- Mg2AgInSe4 (I-42m), +0.75% biaxial strain parallel to (100): r2SCAN ΔE vs. the undeformed cell 0.402 meV/atom, average in-plane stress (σxx + σyy)/2 (tensile > 0) 0.314 GPa
- TaNbMn2 (P4/mmm): vdW-DF heat of formation -0.20 eV atom⁻¹
- TiAuZn2 (P4/mmm): r2SCAN heat of formation -0.25 eV atom⁻¹
- Zr4TiNbN6 (P3m1): MS2 near-Fermi-level density of states (DOS, window half-width ≈ 0.4 eV) 0.354 states/eV per atom
- LaAu2Sn2 (I4/mmm), at the lattice parameters of LaAu2Ge2: HSEsol calculated band gap 0.00 eV
- GaAl3BAs5 (R3m): PET-OMat-S (machine-learned potential) shear modulus (VRH average) 42.35 GPa, VRH Young's modulus 106.0 GPa, c11 128.9 GPa, c12 44.19 GPa, c13 35.01 GPa, c33 156.2 GPa
- MnCoAl (P4/nmm): HSE06 (remark: doubtful) bulk modulus K 76 GPa
- W6SiAs (Pm-3): r²SCAN-L near-Fermi-level density of states (DOS, window half-width ≈ 0.2 eV) 0.503 states/eV per atom
- CuSn2 (I4/mcm): r2SCAN near-Fermi-level density of states (DOS, window half-width ≈ 0.2 eV) 0.384 states/eV per atom
- NiAs-type RhBi: WC lowest zone-centre optic mode frequency (negative when imaginary) 102.2 cm-1
- LiCu3TiTe4 (P-43m): WC effective mass of electrons 1.28 mₑ
- RaSnF6 (R-3): HSEsol calculated band gap 7.55 eV
- Sr2ZrPdO6 (Fm-3m): r2SCAN mass per unit volume 5.983 g/cc, mean nearest-neighbour (NN) spacing 2.154 Å, unit-cell parameter a 8.044 Å, mean separation ⟨d⟩ between strontium and its 12 closest neighbors 2.844 Å
- Cd5HgSe4Te2 (P3m1), +4.5% uniaxial strain along [11-20]: r2SCAN lowest zone-centre optic mode frequency (negative when imaginary) 16.25 cm-1
- GeSeS (P2/m): LDA (remark: without LO-TO splitting) highest-frequency Γ mode without LO–TO splitting 349 cm-1
- ZrSi7 (Fm-3m): HSEsol calculated band gap 0.00 eV
- BaRh2P2 (I4/mmm): LDA near-Fermi-level density of states (DOS, window half-width ≈ 0.2 eV) 0.622 states/eV per atom
- Pb5ZnS6 (P-3m1): SevenNet-l3i5 (machine-learned potential) c11 -1512 GPa, c12 1631 GPa, c13 43.19 GPa, c33 83.38 GPa, c44 -592.5 GPa
- L12 YPd3 (Pm-3m): TM mean atomic volume 17.0 Å³/atom [experiment: volume = 16.74 Å³/atom (diffraction)]
- Lu2Hf2O7 (C2/m): HSE06 calculated band gap 5.75 eV
- MgZn5O6 (C222): HSE06 calculated minimum direct energy gap 2.826 eV
- CdMg4S4Se (I-4m2), -4.5% biaxial strain parallel to (110): DD-r²SCANH calculated band gap 4.55 eV
- In2Al2SbAs3 (Cm): PBEsol heat of formation -0.24 eV atom⁻¹
- TaFePtPd (I-4m2), +1% biaxial strain parallel to (001): PET-OMat-S (machine-learned potential) lowest zone-centre optic mode frequency (negative when imaginary) 118.8 cm-1
- BaPtO3 (Cmcm): PBEsol (remark: without LO-TO splitting) highest-frequency Γ mode without LO–TO splitting 577 cm-1
- Pb2Zn2SSe3 (Pm): r2SCAN (remark: doubtful: it relaxed to a cell whose proportions differ from the given one's by over 8%) heat of formation -0.60 eV atom⁻¹
- MnS (Cmc21), at the lattice parameters of MnSe: optB88-vdW+U+SOC net magnetization 0.00 μ_B/atom
- In2Ga3P4Sb (R3m), +1.6% biaxial strain in the (0001) plane, other dimensions held: r2SCAN lowest zone-centre optic mode frequency (negative when imaginary) 40.17 cm-1
- Zr4Ta4ZnAu3 (I4mm): PBEsol c33 222.1 GPa, c44 69.79 GPa, Hill-averaged Poisson ratio 0.338, longitudinal wave speed cL in a polycrystal 4.222 km s⁻¹, polycrystalline shear wave velocity 2.089 km s⁻¹, ΘD (elastic) 264.1 K
- CsKAg2O4 (C2): HSE06 mean separation ⟨d⟩ between cesium and its 6 closest neighbors 3.065 Å
- ScPdCuGe2 (I-4m2), -2.4% biaxial strain parallel to (001): optB86b-vdW near-Fermi-level density of states (DOS, window half-width ≈ 0.2 eV) 0.390 states/eV per atom, ΔE vs. the undeformed cell 8.823 meV/atom, average in-plane stress (σxx + σyy)/2 (tensile > 0) -3.643 GPa
- K2CaPbBr6 (R3): r2SCAN (remark: without LO-TO splitting) highest-frequency Γ mode without LO–TO splitting 181 cm-1